Computed values

formula & space group & case & method & remark & result & observed \\
\hline
Σ3 (111)[1-10] symmetric tilt CSL boundary in CsCl-type NiAl with Ni substituted by Zn & - & Ni substitutional site, 1.2 Å off the boundary plane, 1 solute/0.57 nm² & DFT (r2SCAN) & not checked against measurements & ΔE_seg from a substitutional site in bulk NiAl (negative = attractive) -0.52 eV & - \\
an extra B atom in amorphous Ta36Si14N50 & - & in one cell, at the highest saddle of the easiest endless path, with nearby atoms N 1.54, N 1.57, Si 2.08, Ta 2.34, Ta 2.34, Ta 2.79 Å away, without zero-point energy & RPBE on rescaled r2SCAN geometries & not checked against measurements; the glass itself settled at a saddle, which makes this unsure; for H in metallic glasses such barriers are mostly above the measured ones; a learned potential made the glass & activation energy of permeation per B atom, w.r.t. α-rhombohedral B 2.71 eV & - \\
GaSb-I & - & H–H defect pair (H_i–H_i), charge 0, C1 but nearly Cs symmetry, local vibrational mode: the highest of 4, mainly a stretch of H-H & DFT (r2SCAN) & - & harmonic frequency 4110 cm⁻¹; harmonic frequency calculated in the 64-atom host supercell with one k-point 4092 cm⁻¹; harmonic LVM frequency ω after D substitution of both H atoms in the defect 2907 cm⁻¹ & - \\
a-HfO2-coated a-In3GaZn2O8 & - & O atom (bonded to 1 H at 1.00 Å, 2 Hf at 2.12 to 2.56 Å and 1 Zn at 2.17 Å; bonded to the added H; 1.0 Å into the amorphous HfO2 from the interface) at Al on In's site with added H (charge +1; 0.6 Å into the amorphous In3GaZn2O8 from the interface) in a stack & hybrid DFT (HSE06) & one small model of the interface & ground-state intrinsic atomic orbital charge q_IAO of O -0.89 e & - \\
H adatom on Ir(111) at an hfac precoverage of 2.5×10¹⁴ cm⁻² & - & 1.61 nm² cell, hfac: hexafluoroacetylacetonate & r2SCAN+rVV10//rev-vdW-DF2 & the same calculation in rev-vdW-DF2 missed its lab check on clean surfaces & formation energy w.r.t. H2 gas -0.58 eV & - \\
θ-Al2O3 & - & Si–Ga defect pair (Si_Al–Ga_Al), most stable geometry for each charge state & hybrid DFT (HSE06) & not checked against measurements & ΔE_f (q = -1, E_F = E_VBM) at a hydrostatic volume change ΔV/V_0 = -1.5% 124 meV; ΔE_f (q = -1, E_F = E_VBM) at a hydrostatic volume change ΔV/V_0 = +1.5% -124 meV; formation enthalpy change of the defect in charge state -1 with -2% equibiaxial strain in the (001) plane, Fermi energy at the valence-band edge 107 meV; formation enthalpy change of the defect in charge state -1 with +2% equibiaxial strain in the (001) plane, Fermi energy at the valence-band edge -160 meV; ΔE^f (q = -1, E_F = E_v, σ ∥ [100], ε = -1%) 88 meV; ΔE^f (q = -1, E_F = E_v, σ ∥ [100], ε = +1%) -87 meV & - \\
the reaction Rh(acac)2* + H* → Rh(acac)* + Hacac* on Rh(100) & - & Hacac: acetylacetone (enol), acac: acetylacetonate & r2SCAN+rVV10//rev-vdW-DF2 & the same calculation in rev-vdW-DF2 missed its lab check; the saddle is only one stage's, and another may be higher; DFT didn't follow the whole path & barrier height from the separately adsorbed reactants 1.28 eV & - \\
monoclinic HfO2 & P21/c & F on O's site next to Sc on Hf's site, charge -1, spin 1/2, on the O site with 3 Hf at a mean 2.08 Å, about C1 symmetry, nucleus: Hf with 6 O at 2.07 to 2.28 Å and 1 F at 2.19 Å, with the most spin & DD-PBE0 on HSE06 geometries & - & Voronoi spin population of the atom 0.273 electrons & - \\
clean AlN(11-20) & - & reaction CBr4(g) → CBr3* + Br* (dissociative adsorption; CBr3 goes to the N atom and Br to the Al atom) at two bonded surface atoms (bare Al and bare N), 1.07 nm² cell & HSE06-D3(BJ)//r2SCAN+rVV10 & its k-points omit Γ, so the gap may be too wide & calculated thin-slab band gap with surface states for the starting surface 4.75 eV; highest occupied orbital energy E_HOMO of the unreacted slab (vacuum level at zero) -6.55 eV; slab ε_LUMO referenced to the vacuum level (before reaction) -1.80 eV; calculated HOMO–LUMO gap of the thin slab after reaction (including surface states, any gaseous by-product removed) 2.11 eV; slab HOMO energy vs. vacuum after reaction (any gas-phase product removed) -6.20 eV; vacuum-referenced LUMO level of the slab after the step and desorption of any gaseous product -4.09 eV & - \\
Al(CH3)I2 adsorbed on Al-terminated D023-ZrAl3(110) & - & - & rev-vdW-DF2 & some starts fell apart, so it may be short-lived & change in zero-point energy upon adsorption 0.01 eV; net Bader charge of the adsorbate -0.98 e; ΔΦ upon adsorption (1 adsorbate per 1.47 nm²) 0.29 eV; highest harmonic vibrational frequency of the adsorbate 2993 cm⁻¹ & - \\
hydroxylated monoclinic ZrO2(-111), with 4.5 bridging OH per nm² & - & surface Zr atom (bonded to 6 O and H; 1.3 Å below the adsorbate-free surface's top heavy atom) beside intact adsorbed SiH2I2, coverage 0.75 per nm² & r2SCAN+rVV10 & at best metastable, as a reacted form is lower; a bond of the surface opens & shortest Zr-O bond distance 2.03 Å; longest Zr–O bond 2.36 Å; Zr–H bond length 2.21 Å & - \\
uncovered (111) face of aluminum & - & surface Al atom (bonded to 7 Al, and to C of the adsorbate; 0.4 Å above the adsorbate-free surface's top heavy atom; one of 2 alike) beside intact adsorbed C2H4, at a coverage of 0.91/nm² & r2SCAN+rVV10 & - & length of the shortest aluminum–aluminum bond 2.79 Å; maximum bond distance r_max(Al–Al) 3.01 Å; d(Al–C_ads) 2.04 Å & - \\
Al2O3/InP(001) stack (In-terminated substrate) & - & In atom (bonded to 2 O at 2.09 to 2.25 Å and 2 P at 2.52 to 2.60 Å; 0.0 Å from the defect's centre; 0.6 Å into the InP from the interface) at an In dangling bond (backed by two P and one O) (charge +1; 0.6 Å into the InP from the interface) in a stack & r2SCAN ΔSCF on HSE06 geometries & atoms' shifts narrowly missed their lab check; one small model of the interface; the defect has rebonded away from its first site & defect-induced shift in the In 3d binding energy of the same atom 0.94 eV & - \\
amorphous mixed oxide of indium, gallium and zinc in the atomic proportions 1:4:1 & - & Ga atom (bonded to 5 O; 3.32 Å from the defect) at interstitial H (charge -1; as a hydroxyl; nearest metals Ga at 2.4 Å, Zn at 2.5 Å, Ga at 2.8 Å, In at 2.8 Å and Zn at 3.0 Å) & DFT (r2SCAN) & such values missed their lab check; a learned potential made the glass; metals trap two of the electrons, and in HSE06 such forms are almost never as stable as charge +1 & ⁷¹Ga quadrupolar coupling constant C_Q -12.1 MHz; asymmetry parameter η of the electric field gradient tensor 0.70 & - \\
NiSi (MnP-type), (101) twin boundary, Mo on Si site & - & one segregated atom for every 1.01 nm² of boundary & DFT-PBEsol & not checked against measurements; the fracture surfaces are metastable; may depend strongly on the coverage & change in Griffith work of interfacial separation per solute atom (Rice-Wang, negative if embrittling), solute at the energetically preferred site on either fracture surface 0.17 eV & - \\
α-quartz SiO2(10-10) with 7.6 vicinal silanols per nm², after adsorbing 6.1 HF per nm² & - & 1.31 nm² cell & r2SCAN+rVV10 & - & Bader charge before modification (mean), lifted surface O bonded to 1 added H -1.48 e; mean Bader charge of lifted surface O bonded to 1 H from the added atoms, after modification -1.22 e & - \\
amorphous mixed oxide of indium, gallium and zinc in the atomic proportions 5:1:3 & - & mean spectrum of 48 random O atoms, no defects, spectrum broadened by 1 eV and calibrated in energy to the experimental ZnO peak & r2SCAN with half a core hole & such values missed their lab check; a learned potential made the glass & E_onset (O K-edge, σ = 0.25 Mb) 531.56 eV; center of gravity of the O K-edge absorption from 528 to 548 eV 538.63 eV; position of the 1st of 2 absorption peaks at the O K edge 534.1 eV; O K-edge XAS peak position (peak 2 of 2) 537.4 eV & - \\
Ga-Zn-O in the amorphous phase (Ga:Zn at. ratio 1:5) & - & Zn atom (bonded to 3 O; to 4 O without the defect; 2.60 Å from the defect) at an O vacancy (charge 0; the missing O was bonded to 5 Zn; nearest metals Zn at 1.9 Å, Zn at 2.0 Å, Zn at 2.1 Å, Zn at 2.4 Å and Zn at 2.6 Å) & LAK on r2SCAN geometries & such values missed their lab check; a learned potential made the glass & electric quadrupole interaction constant C_Q(⁶⁷Zn) 50.8 MHz & - \\
polar orthorhombic (Pca21) ZrO2 with Ce on 6.25% of the cation sites & - & Zr30Ce2O64 SQS (one configuration), (111) film strained biaxially by +1%, collective polarization reversal with role reversal of polar and spacer layers & r2SCAN+rVV10 & this method missed its lab check; real films switch at far lower fields & intrinsic coercive field from max. dE/dP along the path, forward switching 8.1 MV/cm; E_c,int from the path's maximum slope, backward direction 8.1 MV/cm & - \\
a free-standing (001) film of 6 cation layers cut from polar orthorhombic (Pca21) ZrO2 & - & polar axis c, 1×2 cell, with 2 × (OH⁻ added on the positive face and H⁺ added on the negative face), doped with 2 La for Zr and 1 O vacancy per 53 Å² cell, dopants in the middle layers & PBEsol on r2SCAN+rVV10 geometries & not checked against measurements; the doped film is only metastable; includes a rearrangement of a face; sensitive to the arrangement of H; its sign can depend on which middle layer the dopants took & ΔE_vac(doped) − ΔE_vac(undoped) with ΔE_vac taken as positive minus negative polar face -1.37 eV & - \\
rhombohedral Ga2O3 & R-3c & α-Al2O3-type structure & RPBE & - & cell parameter a 5.102 Å; lattice parameter c 13.761 Å & a = 4.982, c = 13.433 Å (powder) \\
unsupported monolayer h-BN & - & one impact of a neutral 5 eV F atom, incident along the normal, aimed at a point 0.1 Å from the highest B atom, on a line that passes 0.10 Å from B at the top and 1.38 Å from N at the top, slab at 0 K & r2SCAN molecular dynamics & not checked against measurements; one trajectory, not a mean & energy along the normal that the reflected F lacks to escape 0.15 eV; lateral kinetic energy of the reflected F (as it comes clear) 0.43 eV & - \\
HfO2 (polar orthorhombic Pca2₁) doped with La on 6.25% of the cation sublattice and charge-balanced by vacancies on 1.56% of O sites & - & film orientation (111), biaxial strain +2%, one Hf30La2O63 SQS, switching path: uniform, via Pbcm, oxygen through the cation planes & DFT (LDA) & the same calculation in r2SCAN+rVV10 missed its lab check; real films switch at far lower fields & intrinsic coercive field from max. dE/dP along the path, forward switching 20.4 MV/cm; E_c,int from the path's maximum slope, backward direction 18.8 MV/cm & - \\
parallel-stacked MgBr2 (top)/ZrSe2 (bottom) bilayer in the AbC BcA configuration & - & registry given bottom first, anions in caps, strained to a shared lattice constant a & DFT (LDA) & not checked against measurements & E − E(AbC AbC) 15.99 meV per unit cell; distance from the top atomic plane of the lower layer to the bottom atomic plane of the upper layer 3.131 Å; change in electrostatic potential from the bottom vacuum to the top vacuum 91.9 mV; wavenumber of the rigid-layer shear mode 11.8 cm⁻¹; rigid-layer LBM frequency 31.5 cm⁻¹ & - \\